First-principles data

orthorhombic Fe1 Si1 U1 in No. 62 by r²SCAN -> theoretical Eg 0.0 eV
tetragonal In1 O6 Sr2 Ta1 in No. 87 by DD-r2SCANH with spin-orbit coupling -> theoretical Eg 7.0 eV [experiment: In1 O6 Sr2 Ta1 (P21/c): band gap = 3.84 eV (powder, diffuse reflectance)]
tetragonal Au1 Hf1 in No. 123 by r²SCAN -> theoretical Eg 0.0 eV
ZnCN2 in I-42d by HSE -> theoretical Eg 4.9 eV [experiment: band gap = 4.32 eV (indirect gap)]
monoclinic C1 F1 Nd1 in No. 12 by HSE (remark: 4f levels left out) -> theoretical Eg 0.0 eV
monoclinic La2 P1 Si1 in No. 12 by r²SCAN -> theoretical Eg 0.0 eV
tetragonal Al1 In2 P3 in No. 119 by r2SCANh -> theoretical Eg 2.3 eV
antiperovskite Co₃SnC by r²SCAN -> theoretical Eg 0.0 eV
cubic PbHfO3 in Pm-3m by DD-r2SCANH with spin-orbit coupling -> theoretical Eg 3.6 eV [experiment: PbHfO3 (perovskite, Pbam): band gap = 3.4 eV (optical measurement)]
cubic Al5 Cu1 Se8 in No. 216 by DD-RSH-CAM with spin-orbit coupling -> theoretical Eg 1.9 eV
monoclinic O4 S1 Te1 in No. 9 by HSE -> theoretical Eg 4.2 eV
MgZn4O5 in P3m1 by HSE -> theoretical Eg 2.7 eV [experiment: Mg0.2Zn0.8O (wurtzite, P63mc): band gap = 3.58 eV (film, 300 K, UV-Vis transmittance and reflectance)]
AgZn3GaS5 in P1 by HSE -> theoretical Eg 2.8 eV
SnSe2 in P21/c by HSE06+D3 -> theoretical Eg 2.1 eV [experiment: SnSe2 (1T layered hexagonal (trigonal), P-3m1): band gap = 1.21 eV (77.6 K, scanning tunneling spectroscopy)]
monoclinic Au2 Hg1 S3 Sn1 Te1 in No. 8 by r2SCAN+rVV10 -> theoretical Eg 0.0 eV
monoclinic Br4 Cs1 Nb1 S1 in No. 5 by QSGW -> theoretical Eg 4.5 eV